Calculated properties

Formula, Space group, System, Functional, Result, measured
stannite CuZn2GaSe4, -, -, r²SCAN+rVV10, bulk modulus K 70 GPa, -
BeGeN2(010) surface, "Pmc21, No. 26", -, r²SCAN+rVV10, IP 6.47 eV, -
Sr4Be2Al6O3(BO3)8, R32, -, r2SCAN meta-GGA, ΔEf -3.01 eV/atom, -
CuIn4Se6, "P31, No. 144", temperature: 300, "Boltzmann equation in PET-MAD, on a structure that the potential relaxed and DFT didn't", "direction-averaged lattice thermal conductivity at 300 K from the phonon BTE with a machine-learning interatomic potential 1.06 W/(m·K); lattice thermal conductivity along the most conductive direction at 300 K from the Boltzmann transport equation with a machine-learned potential 1.19 W/(m·K); κL along the lowest-κ direction at 300 K (MLIP, BTE) 1.00 W/(m·K); κph anisotropy ratio (max/min, 300 K, MLFF + BTE) 1.19; mean phonon thermal conductivity κph at 300 K for isotopically pure material (Boltzmann transport, machine-learned force field) 1.07 W/(m·K); average fractional linewidth Γ/ω at T = 300 K from the phonon BTE with an ML potential 2.22 %", -
Zr2BS, P63/mmc, -, r2SCAN meta-GGA, theoretical density 5.65 g/cm^3; E_hull (compound itself excluded from the hull) -49 meV per atom; cohesive energy per atom 6.51 eV/atom; N(EF) 0.40 per eV per atom, -
Cd2HfO4, "Pnma, No. 62", -, TASK, theoretical direct–fundamental bandgap difference (TASK) 0.00 eV, -
bismuth(III) oxide, "Pbcn, No. 60", -, HSE06 hybrid DFT, volume 18.5 A^3/atom, Bi2O3 (P-421c): volume = 16.91 Å³/atom (diffraction)
NaAl2GeAs, "P3m1, No. 156", -, r²SCAN+rVV10, volume 21.5 A^3/atom, -
KBiTi2O6, "P4mm, No. 99", -, "r²SCAN, at 0 K, by one route", spontaneous electric polarisation (Ps) 109.8 μC cm⁻², -
beryllium phosphorus nitride, "P21/m, No. 11", -, r2SCAN meta-GGA, theoretical band gap 3.10 eV, -
ZnGa2GeP4, "I-4, No. 82", -, evGW0, theoretical band gap 1.89 eV, -
Mg3Ni20B6(100) surface, "Fm-3m, No. 225", no spin, r2SCAN meta-GGA, γ_surf 2.44 J m-2, -
Al2Ge2O7, C2/c, -, Boltzmann equation in the hybrid HSE06, "κC/(κP + κC) at 300 K (phonon BTE, HSE06) 4.38 %; HSE06 Boltzmann-transport lattice thermal conductivity anisotropy (highest/lowest direction) at 300 K 1.09; smallest principal value of the HSE06 BTE lattice thermal conductivity tensor at 300 K 12.42 W/(m·K); mean relative phonon linewidth at 300 K (BTE, HSE06) 1.22 %; orientation-averaged phonon thermal conductivity at 300 K calculated with the HSE06 hybrid functional 13.1 W/(m·K)", -
ZrNb2SbTe6, I4/mmm, -, r²SCAN+rVV10, net magnetization 0.00 Bohr magnetons per atom, -
Lu4Sb3Se, Cmmm, -, r2SCAN meta-GGA, ΔEf -1.36 eV/atom, -
KNaTaWO6, "R3m, No. 160", -, "phonons alone in PBEsol, at 300 K", 300 K mean free path of conduction electrons 15.6 nm, -